As2SSe2 (space group R-3m) (at 4 GPa) was studied in N12-SX, where its calculated smallest valence-to-conduction band gap at the same k-point equals 0.558 eV.
Within DFT (r2SCAN), the cesium indium antimonide Cs2InSb (space group P21/m) (uniaxial strain ∥ [010]: +0.5%) is found to have an atomic volume of 50 Å³/atom.
Al4Si3GeO14 (space group R-3m) was studied in mBJ, where its conduction-band effective mass equals 0.57 m₀.
intermetallic PdAu (space group R-3m) (under biaxial strain of +3% in the (11-20) plane, other dimensions fixed) was studied in DFT (r2SCAN), where its near-Fermi-level density of states (DOS, window half-width ≈ 0.2 eV) equals 0.641 states/eV per atom, its average electron speed at the Fermi level equals 5.103 10⁵ m/s, its E_strain equals 30.93 meV per atom and its ⟨σ∥⟩ (tension positive) equals 9.286 GPa.
NbWSe5 (space group P21/m) (+0.8% biaxial strain in the (100) plane) was studied in PBEsol+DMFT, where its maximum PM-phase persistent d-shell moment equals 0.128 Bohr magnetons, its largest instantaneous d-shell magnetic moment equals 1.685 Bohr magnetons and its quasiparticle mass enhancement factor m*/mb equals 1.079.
intermetallic In2Pb (space group Fm-3m) was studied in DFT (LDA), where its atomic volume equals 31 Å³/atom.
Within MEAM (force field), intermetallic Ti2Pt3 (space group Cmcm) (uniaxial strain ∥ [001]: +0.8%) is found to have an atomic volume of 16 Å³/atom.
α-Ta2C (space group P-3m1) (+3% (11-20) biaxial strain) was studied in PET-OMat-S (machine-learned potential), where its atomic volume equals 15 Å³/atom. In experiments on unstrained Ta2C (P-3m1), the volume is 13.77 Å³/atom (293 K, diffraction).
Within r2SCAN+SOC, GeSi7C2 (space group Imm2) (+0.75% shear, axes [010] and [001]) is found to have a near-Fermi-level density of states (DOS, window half-width ≈ 0.2 eV) of 0.051 states/eV per atom.
Within DFT (r2SCAN), LiSiNO (space group Pmmn) is found to have an atomic volume of 7 Å³/atom.
Within MEAM (force field), intermetallic Pt7Ni5 (space group Pmm2) is found to have a lowest optical phonon frequency at Γ (imaginary shown as negative) of 72.47 cm-1.
VRuCrPt (space group Pmmm) was studied in MACE-MPA-0 (machine-learned potential) (remark: without LO-TO splitting), where its ω_max(Γ) equals 200 cm-1.
Zn2WO4 (space group C2/c) was studied in hybrid DFT (HSE06), where its calculated smallest valence-to-conduction band gap at the same k-point equals 2.037 eV.
Within hybrid DFT (HSE06), SbInPAs (space group R3m) (P = 4 GPa) is found to have a near-Fermi-level density of states (DOS, window half-width ≈ 0.2 eV) of 0.142 states/eV per atom.
the vanadium copper telluride V4CuTe8 (space group F-43m) was studied in DFT-PBEsol, where its near-Fermi-level density of states (DOS, window half-width ≈ 0.4 eV) equals 0.580 states/eV per atom, its spin polarization near the Fermi level equals 18.75 %, its Voigt–Reuss–Hill shear modulus equals 24.39 GPa, its E_Hill equals 64.27 GPa, its C11 equals 93.75 GPa and its C12 equals 41.23 GPa.
Within DFT (r2SCAN), the tantalum niobium boride TaNb3B4 (space group Pm-3m) is found to have an atomic volume of 12 Å³/atom.
Ni5Ge (space group Cmme) (spins ferromagnetic) was studied in DFT (r2SCAN), where its lattice parameter a equals 4.993 Å, its lattice constant b equals 6.924 Å, its c lattice constant equals 7.550 Å, its crystal density equals 9.316 g/cm3 and its average nearest-neighbor distance equals 2.470 Å.
pyrite-type SnO2 (space group Pa-3) (+2.25% shear strain between [110] and [001]) was studied in DFT-PBEsol, where its conduction-band effective mass equals 0.13 m₀. When unstrained SnO2 (P42/mnm) is measured, the electron mass is 0.3 m_e (density-of-states).
Within DFT (r2SCAN), the europium iodide EuI2 (space group Pnma) is found to have a Debye temperature derived from elastic moduli of 125.6 K.
Within DFT (LDA), Nb4Al (space group Fmmm) (-1.5% uniaxial strain along [001]) is found to have a near-Fermi-level density of states (DOS, window half-width ≈ 0.2 eV) of 0.994 states/eV per atom.
the cadmium mercury zinc telluride CdHg3Zn3Te7 (space group R3m) (-2.4% (0001) biaxial strain) was studied in SG4, where its atomic volume equals 31 Å³/atom.
intermetallic Ti2Co4CuRh (space group P4/mmm) (P = 5 GPa) was studied in DFT-PBEsol, where its atomic volume equals 11 Å³/atom.
intermetallic TaPt3 (space group Pm-3m) (-1% (110) biaxial strain) was studied in DFT (r2SCAN), where its crystal density equals 20.38 g/cm3, its average nearest-neighbor distance equals 2.783 Å, its shortest center-to-vertex distance in the Ta coordination polyhedron equals 2.783 Å, its largest Ta–ligand distance in the first coordination shell equals 2.851 Å and its relative change in the (110) interplanar spacing equals 1.450 %.
intermetallic BaCa2Zn2Ga2 (space group R-3m) was studied in PET-OMat-S (machine-learned potential), where its C44 equals 16.57 GPa, its Poisson's ratio (Hill) equals 0.265, its vL (polycrystal) equals 3.584 km/s, its shear sound speed (polycrystalline) equals 2.027 km/s and its Debye temperature derived from elastic moduli equals 222.6 K.
Within DFT (r2SCAN), LaCu2O4 (space group I41/a) (remark: doubtful: the cell's symmetry or starting geometry may have kept it from a lower structure) is found to have a formation enthalpy of -1.9 eV atom⁻¹.
Within MACE-MPA-0 (machine-learned potential), intermetallic WPd9Au2 (space group I4/mmm) is found to have a C44 of 87.10 GPa, a Poisson's ratio (Hill) of 0.338, a vL (polycrystal) of 4.300 km/s, a shear sound speed (polycrystalline) of 2.128 km/s and a Debye temperature derived from elastic moduli of 283.5 K.
Within r2SCANh, the molybdenum tungsten telluride Mo3WTe8 (space group Imm2) (+0.75% (010) biaxial strain) is found to have a calculated E_gap of 1.3 eV.
the barium cadmium oxide Ba4CdO5 (space group I4/m) was studied in hybrid DFT (HSE06), where its calculated smallest valence-to-conduction band gap at the same k-point equals 3.481 eV.
Within BEEF-vdW, VW3Se3Te5 (space group P3m1) is found to have a net spin moment of 0.1 Bohr magnetons per atom.
Within DFT (r2SCAN), NbZrSiGe (space group Pmmm) (+1% (100) biaxial strain) is found to have a near-Fermi-level density of states (DOS, window half-width ≈ 0.2 eV) of 0.535 states/eV per atom, an average electron speed at the Fermi level of 5.647 10⁵ m/s, an E_strain of 2.070 meV per atom and a ⟨σ∥⟩ (tension positive) of 2.002 GPa.
Within hybrid DFT (HSE06), LiAgAl2Se4 (space group I-42m) is found to have a formation enthalpy of -1.0 eV atom⁻¹.
Within SevenNet-0+D3(BJ) (machine-learned potential), the rubidium tin antimonide Rb2SnSb2 (space group Ibam) is found to have an atomic volume of 42 Å³/atom.